Simulation summary

At the PBEsol level, GaSb (+2% [111] uniaxial strain) shows a mean atomic volume of 28.9 A^3/atom.
At the r2SCAN level, Ga2InP3 (I-4m2, tetragonal) shows a lattice parameter along the a axis of 3.952 Å, a length of lattice vector c of 16.90 Å, a ρ of 4.369 g/cm³, an average nearest-neighbor distance of 2.402 Å, a minimum first-shell distance around P of 2.376 Å and a first-shell P bond distance (max.) of 2.524 Å.
At the rigid-ion Morse (force field) level, Ba2ZrSnO6 (P4/mmm) shows a Voigt–Reuss–Hill shear modulus of 99.12 GPa, a Young's modulus E in the Hill approximation of 248.3 GPa, a C11 of 325.1 GPa, a C12 of 88.83 GPa, a C13 of 90.39 GPa and a C33 of 315.1 GPa.
According to PBEsol, C15 Cu2Mg (ε_biax = -2.25% in the (111) plane, all other strains zero) (remark: doubtful) has a strain energy per atom of 12.27 meV atom⁻¹.
Measurements on GaAgO2 (Pna21) find a volume of 13.59 Å³/atom (293 K, diffraction). At the PET-MAD-S 1.6 (machine-learned potential) level, α-GaAgO2 (R-3m, rhombohedral) shows a mean atomic volume of 12.0 A^3/atom.
According to GFN1-xTB (tight binding), Ti5NbO12 (C2/m, monoclinic) (biaxially strained by -1.6% in the (001) plane) (remark: doubtful: the average over energy may be far from the value at the Fermi level itself, and can even change the other way) has a near-Fermi-level density of states (DOS, window half-width ≈ 0.4 eV) of 0.301 states/eV per atom.
At the PBE level, TiO2 (anatase) (biaxially strained by +1.2% in the (001) plane) shows a strain energy per atom of 2.637 meV atom⁻¹ and an average in-plane normal stress (+ tensile, − compressive) of 3.158 GPa.
According to LDA, delafossite AlCuO2 (R-3m, rhombohedral) (ε_biax = +2.4% in the (0001) plane, all other strains zero) has a calculated E_gap of 1.90 eV.
Measurements on unstrained HfGeO4 (I41/a) find a volume of 10.34 Å³/atom (diffraction). At the PBE level, HfGeO4 (Cmmm, orthorhombic) (biaxially strained by +3% in the (001) plane) shows a mean atomic volume of 11.9 A^3/atom.
In the lab, unstrained BiLiO3 (Pccn) shows an optical gap of 1.8 eV (diffuse reflectance). According to vdW-DF, BiLiO3 (P2_1/c, monoclinic) (in the LiNbO3 lattice) has a calculated E_gap of 0.74 eV.
According to SevenNet-l3i5 (machine-learned potential), ErZnPb (F-43m) (remark: not the ground state) has a formation energy per atom of -0.34 eV atom⁻¹.
At the PBE+D3(BJ) level, Zn2NCl (P3m1, trigonal) (biaxially strained by -1% in the (0001) plane) shows a lattice parameter along the a axis of 3.409 Å, a length of lattice vector c of 6.495 Å, a ρ of 4.577 g/cm³, an average nearest-neighbor distance of 2.048 Å, a minimum first-shell distance around N of 1.883 Å and a first-shell N bond distance (max.) of 1.988 Å.
At the MACE-MPA-0 (machine-learned potential) level, Li2PbNAs (P4/mmm) (+1% biaxial strain in the (001) plane) shows a softest optical mode frequency at q = 0 (negative if unstable) of -54.54 cm^-1.
At the LDA level, BAlAsSb (Pmm2, orthorhombic) shows a Voigt–Reuss–Hill shear modulus of 52.97 GPa and a Young's modulus E in the Hill approximation of 131.2 GPa.
At the PBE level, PtCo2Si6 (P-3m1, trigonal) (in the Co2NiSi6 lattice) shows a near-Fermi-level density of states (DOS, window half-width ≈ 0.2 eV) of 0.218 states/eV per atom.
At the PBE0@PBE level, an isolated sheet of ordered In0.5Ga0.5Se shows a calculated E_gap of 3.02 eV.
At the PBE level, TiHfO2S2 (Cmmm, orthorhombic) (pressure: 16 GPa) shows a mean atomic volume of 14.2 A^3/atom.
At the LDA level, GaInSc2O6 (R3, rhombohedral) (biaxially strained by +0.5% in the (0001) plane) shows a mean atomic volume of 11.2 A^3/atom.
At the r2SCAN level, PdCo3 (C2/m, monoclinic) (spin-unpolarized) (remark: doubtful: it includes the strain energy of another functional's geometry) shows a total energy with respect to the ferromagnetically initialised solution of 619.5 meV per Co atom.
At the PBE level, VTaN2 (Amm2, orthorhombic) shows a near-Fermi-level density of states (DOS, window half-width ≈ 0.2 eV) of 0.106 states/eV per atom.
According to PET-OMat-S (machine-learned potential), TiZrHf2N4 (P2/m, monoclinic) (biaxially strained by -2% in the (001) plane) has a strain energy per atom of 11.99 meV atom⁻¹ and an average in-plane normal stress (+ tensile, − compressive) of -8.720 GPa.
According to HSEsol, an isolated sheet of SnHfS4 (in the TiSnS4 lattice) has a calculated E_gap of 0.75 eV.
According to HSE03, ZrHfSr2O6 (P4/mmm, tetragonal) has a calculated minimum vertical band gap of 5.103 eV.
In experiments on BN (P63mc), a = 2.55, c = 4.215 Å (wurtzite (B4), X-ray powder diffraction) and the density is 3.47 g/cm³ (wurtzite, calculated from X-ray data). At the PBE level, w-BN (P63mc) shows a lattice parameter along the a axis of 2.553 Å, a length of lattice vector c of 4.222 Å, a ρ of 3.458 g/cm³, an average nearest-neighbor distance of 1.566 Å, a minimum first-shell distance around B of 1.566 Å and a first-shell B bond distance (max.) of 1.582 Å.